According to PBEsol+SOC, Np4O4IBr3 (I4mm) has a max. atomic spin moment ms of 3.563 Bohr magnetons and a maximum magnitude of the site-projected orbital moment of 2.807 Bohr magnetons.

According to HSE, MnPtNi2N (P4/mmm) (spins up-up-down) has a max. atomic spin moment ms of 3.929 Bohr magnetons.

Experiment gives unstrained RbVBr3 (P63/mmc) an ordered moment of 1.53 μB (for V, neutron diffraction). At the DFT-LDA level, RbVBr3 (P63/mmc) (-0.75% uniaxial deformation along [1-100]) shows a max. atomic spin moment ms of 3.104 Bohr magnetons.

According to LDA+U, Rb2MgMnF6 (P4/mmm) (+0.5% biaxial strain in the (001) plane) (remark: not the ground state) has a max. atomic spin moment ms of 4.548 Bohr magnetons.

At the DFT-LDA level, CsNiIrCl6 (P312) shows a max. atomic spin moment ms of 1.385 Bohr magnetons.

According to HSE, AgNiI4 (C2) (+4.5% [010]/[100] shear strain) has a max. atomic spin moment ms of 1.521 Bohr magnetons.

According to HSE, double perovskite Sr2CrNbO6 (AFM stacking of FM (111) layers) has a max. atomic spin moment ms of 2.791 Bohr magnetons.

At the GGA-PBEsol level, MnSe (manganese monoselenide) (P63/mmc) (at the lattice parameters of MnTe) shows a max. atomic spin moment ms of 4.057 Bohr magnetons.

At the optB88-vdW+SOC level, Co2Ir2NiAg (Amm2) (ferromagnetic alignment) shows a max. atomic spin moment ms of 1.415 Bohr magnetons and a maximum magnitude of the site-projected orbital moment of 0.132 Bohr magnetons.

According to DFT-LDA, VF3Cl (Pm-3m) has a max. atomic spin moment ms of 1.598 Bohr magnetons.

At the r²SCAN level, LuVNO (P4/mmm) (under biaxial strain of +3% in the (001) plane) shows a max. atomic spin moment ms of 2.426 Bohr magnetons, an energy difference ΔE with respect to the unstrained lattice of 26.22 meV atom⁻¹ and a mean in-plane stress σ∥ (positive = tensile) of 11.57 GPa.

At the HSE level, Ni5Mn2Sb (I4/mmm) shows a max. atomic spin moment ms of 4.252 Bohr magnetons.

At the ωB97X level, RbCrI3 (C2/m) shows a max. atomic spin moment ms of 3.725 Bohr magnetons.

In the lab, SrMnBi2 (I4/mmm) at ambient pressure shows an ordered moment of 3.75 μB (single crystal, for Mn, 10 K, single-crystal neutron diffraction). At the HSE level, SrMnBi2 (I-4m2) (at 3 GPa) shows a max. atomic spin moment ms of 4.453 Bohr magnetons.

According to r²SCAN, ZrMnO4 (P21/c) (under 6 GPa) has a max. atomic spin moment ms of 2.766 Bohr magnetons.

According to r2SCAN+rVV10, CdCrRh4Ga2 (P4/mmm) has a max. atomic spin moment ms of 2.842 Bohr magnetons.

At the DFT-LDA level, FeTeCl7 (P1) shows a max. atomic spin moment ms of 3.579 Bohr magnetons.

According to r²SCAN, CdFeC2O6 (R-3) has a max. atomic spin moment ms of 3.592 Bohr magnetons.

At the r2SCANh level, HfCrRuAl (F-43m) (+2.4% biaxial strain in the (111) plane, other dimensions held) shows a max. atomic spin moment ms of 3.488 Bohr magnetons.

According to LAK, MgV2O5 (Cmcm) (at 12 GPa) has a max. atomic spin moment ms of 1.017 Bohr magnetons.

At the MGGAC level, BaMnBi2O8 (C2/m) shows a max. atomic spin moment ms of 2.795 Bohr magnetons.

According to HSE, Ru4Ag2CuNi5 (Cm) (Cm-type order, 33% pairs of dissimilar atoms) has a max. atomic spin moment ms of 1.985 Bohr magnetons.

As measured, RbMnCl3 (phase not stated) has an ordered moment of 3.9 μB (for Mn, 4.2 K, from (100)+(003)+(101) magnetic lines, neutron diffraction). According to GGA-PBEsol, RbMnCl3 (P4/mbm) (spins up-up-down) has a max. atomic spin moment ms of 4.414 Bohr magnetons and an E − E(FM start) of -35.81 meV per Mn atom.

According to HSE, MoSnTe4 (Cmc21) has a max. atomic spin moment ms of 1.234 Bohr magnetons.

At the PBEsol+SOC level, Li2YbGdF8 (I-4) (remark: 4f moments left out) shows a max. atomic spin moment ms of 6.758 Bohr magnetons and a maximum magnitude of the site-projected orbital moment of 0.013 Bohr magnetons.

According to GGA-PBEsol, U4Te3O4 (I4/mmm) (uniaxial ε_[001] = +4.5%, ε⊥ = 0) has a max. atomic spin moment ms of 1.900 Bohr magnetons, an energy difference ΔE with respect to the unstrained lattice of 7.379 meV atom⁻¹ and an applied uniaxial stress (σ > 0 for tension) of 1.869 GPa.

At the r²SCAN level, Rh4CoSi2 (R-3m) (magnetic ordering: UUD) shows a max. atomic spin moment ms of 1.933 Bohr magnetons.

According to HSE, K2MnI6 (Fm-3m) has a max. atomic spin moment ms of 4.039 Bohr magnetons.

Experimentally, Sr2ScRuO6 (P21/c) has an ordered moment of 1.97 μB (for Ru, 3 K, neutron powder diffraction). According to MGGAC, Sr2ScRuO6 (C2/m) has a max. atomic spin moment ms of 2.171 Bohr magnetons.

At the HSE level, Cu2GaFeO4 (P-6m2) (+1.5% [1-100]/[0001] shear strain) shows a max. atomic spin moment ms of 4.172 Bohr magnetons, an energy difference ΔE with respect to the unstrained lattice of 0.203 meV atom⁻¹ and a shear component of the stress tensor of 0.389 GPa.

According to r2SCAN+SOC, GaGdO3 (Cmcm) has a max. atomic spin moment ms of 6.735 Bohr magnetons and a maximum magnitude of the site-projected orbital moment of 0.007 Bohr magnetons.

According to HSEsol, Ca2Ru3O8 (C2/m) (remark: doubtful: the cell isn't fully relaxed) has a max. atomic spin moment ms of 1.299 Bohr magnetons.